DFT results

layered double perovskite CdBi₂Cs₄Cl₁₂
functional: r²SCAN+rVV10
theoretical E_gap: 3.33 eV
lab value: optical gap 3.33 eV (powder, diffuse reflectance)